First-principles data

Formula; Space group; System; Method; Computed band gap [eV]; experiment
monoclinic Li2SO4·H2O; P21; -; r2SCAN0; 8.89; -
monoclinic B4C; Cm; -; PBE0; 4.52; "B4C (R-3m): band gap 2.09 eV (boron carbide, exact stoichiometry not stated; later revised value)"
red bronze Mo3KO9; C2/m; at the r²SCAN equilibrium geometry; G₀W₀@r2SCAN; 1.39; -
tetragonal Pb2CsBr5; I4/mcm; lattice parameters and atomic positions from r2SCAN+rVV10; DD-RSH-CAM with spin-orbit coupling; 4.13; optical gap 3.26 eV (tetragonal, powder, UV-visible absorption spectroscopy)
GdFe3(BO3)4; R32; -; r2SCAN+U; 2.67; -
monoclinic KSb5S8; Pc; -; HSEsol; 2.14; optical gap 1.82 eV (crystalline)
argyrodite Ag8GeS6; -; at the r²SCAN equilibrium geometry; an optimally tuned hybrid with spin-orbit coupling; 1.72; band gap 1.39 eV (single crystal, photocurrent quantum yield spectra)
orthorhombic KClO4; -; -; PBE; 5.54; band gap 6.0 eV (approximate value)
Sr2CaWO6; P21/c; on the r2SCAN structure; G₀W₀@r2SCAN; 5.32; band gap 3.51 eV (double perovskite, powder, optical gap quoted from earlier work)
hausmannite (Mn3O4); -; structure from r2SCAN with a Hubbard U correction; HISS; 3.65; -
SnP2S6; R3; -; PBE0; 2.98; band gap 2.3 eV (layered rhombohedral R3, single crystal, UV-Vis-NIR transmission)
orthorhombic NaInTe2O6; Pbca; at the r²SCAN equilibrium geometry; PBE0; 5.07; -